Computed values

Calculations on an atomically thin sheet of GeSb2STe3 (uniaxial Δa/a0 = +0.8%, with a the shortest lattice vector) with DFT (PBEsol) (remark: doubtful) yield an electron affinity χ of 4.31 eV. When unstrained SnCN2H5I3 (Amm2) is measured, the volume is 21.13 Å³/atom (340 K, diffraction). With DFT-LDA, we obtain for alpha-SnCN2H5I3 (Amm2, No. 38) (+1.5% [010] uniaxial strain) a volume per atom of 19.5 Å3/atom. With HSE06 hybrid DFT, we obtain for Pb2ZrTiO6 (Amm2) a computed Eg of 3.27 eV. Calculations on AlGaTe3 (Cm, No. 8) with DFT (PBEsol) yield an enthalpy of formation of -0.25 eV/atom. Calculations on ordered In0.5Ga0.5Se0.5Te0.5 (P-6m2, No. 187) (uniaxial ε_[11-20] = +3.6%, ε⊥ = 0) with PBE+D3 yield a strain energy per atom of 7.431 meV atom⁻¹ and a σ (uniaxial, tension positive) of 2.069 GPa. With DFT (PBE), we obtain for Bi2Ga2Al2Se9 (Pbam) (remark: doubtful: it includes the strain energy of another functional's geometry) an enthalpy of formation of -0.46 eV/atom. With HSE06+D3(BJ)-ATM, we obtain for ordered Ge0.2Si0.8C (R3m, No. 160) a computed Eg of 2.03 eV. Calculations on a sheet of BiCl3 (-0.8% uniaxial strain in its plane, at right angles to a shortest lattice vector) with revPBE yield an IP of 7.74 eV. Calculations on ordered Si0.5Ge0.5 (R3, No. 146) with PET-OMat-S (machine-learned potential) yield an elastic tensor component C44 of 44.35 GPa. With GW (G₀W₀@PBEsol), we obtain for BAlAs2 (P3m1) a computed smallest direct gap of 1.045 eV. Calculations on 2H-SnS2 (P-3m1) (-1.6% biaxial strain in the (0001) plane) with PBE+D3(BJ) yield a strain energy per atom of 5.636 meV atom⁻¹ and a mean in-plane stress σ∥ (positive = tensile) of -2.519 GPa. With PBE+U, we obtain for ordered Sn0.5Si0.5O2 (F-43m, No. 216) a volume per atom of 22.8 Å3/atom. Calculations on Ca3SSe2 (P3m1, No. 156) with GLLB-SC yield a harmonic mean of the directional hole effective masses of 0.781 mₑ. With DFT (PBEsol), we obtain for Ru3CrSi4 (R3, No. 146) a computed Eg of 0.00 eV. Experimentally, Ga0.5In0.5As (alloy, F-43m) has a band gap of 0.72 eV (polycrystal, 300 K, direct, n = 5e16 to 2.5e18 cm-3, photoconductivity). With PBE0, we obtain for CuPt-ordered InGaAs2 (R3m) a computed Eg of 1.11 eV. Calculations on Al6GaP7 (R3m, No. 160) with MACE-MPA-0 (machine-learned potential) yield an enthalpy of formation of -0.60 eV/atom. Calculations on CaTa2Pb2 (P4/nmm) with DFT (PBEsol) yield a D_calc of 11.08 g/cm³, a ⟨dNN⟩ of 2.937 Å, a lattice parameter a of 4.166 Å, a lattice constant c of 14.10 Å and a first-shell ⟨d⟩ at the Ta site of 2.948 Å. When Zn2MgO3 (alloy, P63mc) is measured, the band gap is 3.99 eV (film, optical transmission). With PBEsol+D3(BJ), we obtain for Zn2MgO3 (P3m1, No. 156) (biaxial ε∥ = -3%, (0001) plane) a computed smallest direct gap of 1.185 eV. Calculations on Li2CaSiO4 (lithium calcium orthosilicate) (P3_121, No. 152) (-1.2% [0001] uniaxial strain) with PET-OMat-S (machine-learned potential) yield a strain energy per atom of 0.862 meV atom⁻¹ and a σ (uniaxial, tension positive) of -2.116 GPa. Calculations on α-cobaltous iodide with HSE06 hybrid DFT (remark: not the ground state) yield a total magnetic moment per atom of 1.00 μB/atom. Calculations on CrInZn2O5 (P6_3/mmc, No. 194) with PBE+U yield a total magnetic moment per atom of 0.33 μB/atom. Calculations on SnVS4 (Cmmm, No. 65) (under 1.5 GPa pressure) with MS2 yield a total magnetic moment per atom of 0.18 μB/atom. Calculations on ordered ZnS0.5Se0.5 (P6_3mc, No. 186) (biaxial ε∥ = +1%, (0001) plane) with DFT (PBE) yield a lattice parameter a of 3.989 Å, a lattice constant c of 12.87 Å, a D_calc of 4.527 g/cm³, a ⟨dNN⟩ of 2.397 Å, a minimum first-shell distance around S of 2.356 Å and a maximum first-shell bond length around sulfur of 2.412 Å. Calculations on PdZrSi4 (Amm2, No. 38) with DFT (PBEsol) yield a volume per atom of 15.3 Å3/atom.